* TaPd3 (Pmmn): r²SCAN volume 15.2 Å³/atom; vs lab value: TaPd3 (I4/mmm): volume = 15.01 Å³/atom (diffraction)
* Na2HgF4 (No. 227): r2SCAN+rVV10 volume 14.7 Å³/atom
* SrY2Sc2Si2S (P4/mmm): r²SCAN volume 24.2 Å³/atom
* CaO (No. 194): r²SCAN volume 13.8 Å³/atom; vs lab value: CaO (Fm-3m): volume = 13.91 Å³/atom (diffraction)
* Sr3CaCu9Zn12N3 (No. 99): r²SCAN volume 15.2 Å³/atom
* BiHf7Zr8O32 (Cmm2), no spin: r²SCAN volume 11.4 Å³/atom
* LiNi3Mo4O16 (P2): r²SCAN volume 10.4 Å³/atom
* PbAs2O6 (No. 162): r²SCAN volume 12.7 Å³/atom
* Ba5Sb4Te3 (No. 164): PBEsol volume 38.6 Å³/atom
* Hg6SiSe8 (No. 111): r2SCAN+rVV10 volume 28.2 Å³/atom
* cubic ZrO: r²SCAN volume 12.0 Å³/atom; vs lab value: volume = 12.33 Å³/atom (diffraction)
* BaCu2GeS4 (No. 152): r²SCAN volume 21.6 Å³/atom; vs lab value: BaCu2GeS4 (P31): volume = 21.65 Å³/atom (diffraction)
* Ba7SrTi8O24 (No. 107): r2SCAN+rVV10 volume 12.7 Å³/atom
* ThGe2 (No. 63): r²SCAN volume 23.6 Å³/atom
* Cs2AgCl3 (No. 62): r2SCAN+rVV10 volume 33.7 Å³/atom; vs lab value: volume = 34.51 Å³/atom (diffraction)
* CuTa12Mo11O48 (No. 69): r2SCAN+U volume 11.9 Å³/atom